Simulation summary

Within hybrid DFT (HSE06), Cu3 Gd12 O24 Y1 [P-1] is found to have a formation energy of -2.9 eV/atom.
Within DFT (r2SCAN), Hf6 N8 Ti1 [Fm-3m] is found to have a shear modulus of 185 GPa and a Young's modulus of 448 GPa.
alpha-zinc phosphide(101) [P4$_{2}$/nmc] was studied in DFT (r2SCAN), where its surface energy equals 0.4 J/m2.
Mn3 O12 P3 Pb1 [Imma] was studied in r2SCAN+U, where its formation energy equals -2.4 eV/atom.
Within r2SCAN+rVV10, Ba1 Ca2 O7 Ru2(100) [Cmc2$_{1}$] is found to have a work function of 2.9 eV.
Within r2SCAN+rVV10, As1 B1 O6 Si1 [P2$_{1}$] is found to have a volume of 12 Å³/atom.
Within DFT (r2SCAN), B31 manganese phosphide(101) is found to have a work function of 5.0 eV.
The (10-10) surface of LiTa2S6 [P-31m] was studied in r2SCAN+D4, where its work function equals 5.8 eV.
Ba4Ti2O7(O2) [Pmma] was studied in hybrid DFT (HSE06), where its calculated least direct gap equals 3.53 eV.
RbSc3Th2Se6 [P-3m1] was studied in DFT (r2SCAN), where its net magnetic moment equals 0.0 μB/atom.
FeGaAlSe4 [P222] was studied in DFT (r2SCAN), where its density equals 4.59 g/cm³, its energy above competing phases equals 7 meV/atom and its cohesive energy equals 3.75 eV/atom.
The (11-20) surface of NiAs-type PtSn [P63/mmc] was studied in DFT-PBEsol, where its surface energy equals 1.2 J/m2.
1T-hafnium disulfide [P-3m1] was studied in G0W0 with spin-orbit coupling, where its calculated band gap equals 2.3 eV. When it is measured, the band gap is 1.96 eV (1T octahedral layered).
Cs1 Ni4 P3 [P4/mmm] was studied in DFT (r2SCAN), where its shear modulus equals 38 GPa and its Young's modulus equals 98 GPa.
Ag1 Cs1 Hf1 S1 Te2(21-1) [P2$_{1}$/m] was studied in r2SCAN+rVV10, where its surface energy equals 0.4 J/m2.
BAs [P63mc] was studied in hybrid DFT (HSE06), where its volume equals 14 Å³/atom. Experimentally, BAs (F-43m) has a volume of 13.63 Å³/atom (diffraction).
Al2CS [Pna21] was studied in DFT (r2SCAN), where its formation energy equals -0.7 eV/atom.
Cs1 Hf15 N18 [P-62m] was studied in r2SCAN+rVV10, where its formation energy equals -1.9 eV/atom.
Within DFT (r2SCAN), Cs4MgI6 [R-3c] is found to have a formation energy of -1.6 eV/atom.
Within DFT (r2SCAN), Ca4Ir7Ge6 [Im-3m] is found to have a shear modulus of 87 GPa and a Young's modulus of 216 GPa.
Al1 Ga2 S4(0001) [P-3m1] was studied in r2SCAN+rVV10, where its semilocal electron affinity equals 5.65 eV.
Within hybrid DFT (HSE06), Co1 O3 Sc1 [Pnma] is found to have a calculated least direct gap of 3.42 eV.
Within DFT (r2SCAN), Ca5 Ge9 O24 Tl1 [P1] is found to have a calculated band gap with spin-orbit coupling of 0.71 eV.
ordered In$_{0.5}$Al$_{1.5}$Te$_{3}$(01-13) [P3$_{2}$] was studied in r2SCAN+rVV10 (remark: perhaps lowered by a distortion), where its surface energy equals 0.6 J/m2.
Within DFT (r2SCAN), a neutral vacant copper site (Vac$_\text{Cu}$) in Cu4 Sn4 Zr3 [I-42m] (under copper-rich conditions) is found to have a formation energy of 1.3 eV.
Within r2SCAN+rVV10, CsC8Bi3 [P21/m] is found to have a net magnetic moment of 0.0 μB/atom.
Ba18 Bi1 Mo6 O54 Y11 [C2/m] was studied in hybrid DFT (HSE06), where its calculated band gap equals 0.8 eV.
Cu4 Zn1 Zr1 [F-43m] was studied in DFT (r2SCAN), where its formation energy equals -0.2 eV/atom.
Cu2 Te3 Y4(01-11) [P-3m1] was studied in DFT (r2SCAN), where its surface energy equals 0.8 J/m2.
Lu1 Na3 P6 S18 Y2 [P1] was studied in r2SCAN+rVV10, where its formation energy equals -1.0 eV/atom.
Within hybrid DFT (HSE06), Bi1 O3 Zn1 [R3] is found to have a calculated least direct gap of 2.25 eV and a calculated band gap with spin-orbit coupling of 1.47 eV.
B8 In2 Ti5 [P-6m2] was studied in DFT (r2SCAN), where its density equals 5.61 g/cm³, its cohesive energy equals 6.09 eV/atom and its states at Fermi level equals 0.312 per eV per atom.